orthorhombic AgAuCuSbS4 (P222); r²SCAN; cell volume per atom: 28.4 A^3/atom
trigonal Ga2AlAsBi2 (P3m1); PET-MAD-S 1.6 (machine-learned potential); cell volume per atom: 29.1 A^3/atom
Mg2Pb2SnS5 (R3m), at 3 GPa; r2SCANh; cell volume per atom: 21.6 A^3/atom
tetragonal SrCuSbF (P4/nmm); HSE06; cell volume per atom: 20.9 A^3/atom
MnNi3S4 (P-43m); BEEF-vdW; cell volume per atom: 17.5 A^3/atom
rhombohedral ordered Mg0.4Cd0.6S (R-3m), -2% biaxial strain in the (10-10) plane; r²SCAN; cell volume per atom: 18.8 A^3/atom
chalcopyrite CuBSe2 (I-42d), -3% uniaxial strain along [110]; PBEsol; cell volume per atom: 16.3 A^3/atom
YHBr2 (P63/mmc), -1.2% biaxial strain in the (0001) plane; LDA; cell volume per atom: 20.3 A^3/atom
tetragonal BaPbF2Br2 (P4mm); PET-MAD-S 1.6 (machine-learned potential); cell volume per atom: 23.8 A^3/atom
cubic NaCdBi (F-43m); LDA; cell volume per atom: 27.8 A^3/atom
tetragonal FrIn2Cl3 (I4/mmm); r²SCAN; cell volume per atom: 37.9 A^3/atom
Hg3ZnTe4 (Pm), -3.6% uniaxial strain along [100]; Stillinger-Weber (force field); cell volume per atom: 31.8 A^3/atom
Ti2Ru3PtAl2 (P4/mmm); r2SCAN+SOC; cell volume per atom: 14.1 A^3/atom
ScAgSe2 (P-3m1); PET-OMAD-S (machine-learned potential); cell volume per atom: 20.8 A^3/atom
triclinic ordered In0.5Al0.25Ga0.25Te0.5Se0.5 (P1); LDA; cell volume per atom: 27.0 A^3/atom
HfWGeSi3 (P4mm); PBEsol; cell volume per atom: 14.9 A^3/atom
ZrTaSeTe3 (P3m1), +1% biaxial strain in the (0001) plane; r2SCAN+D3(BJ); cell volume per atom: 27.9 A^3/atom
Au2Ga2Sn (P-3m1); LDA; cell volume per atom: 20.0 A^3/atom
rhombohedral La4Sc (R-3m); PET-MAD-S 1.6 (machine-learned potential); cell volume per atom: 33.9 A^3/atom
tetragonal FeS (P4/nmm); HSE06+D3(BJ); cell volume per atom: 14.7 A^3/atom; vs lab value: volume 16.98 Å³/atom (diffraction)
tetragonal Ag4Au4Ge (I4/mmm); HSE06; cell volume per atom: 17.6 A^3/atom
SrYAl4 (I-4m2); r²SCAN; cell volume per atom: 24.9 A^3/atom
rhombohedral KNaLiP (R3m); r²SCAN; cell volume per atom: 26.3 A^3/atom
tetragonal YScRuAg (P4mm); HSE06; cell volume per atom: 20.2 A^3/atom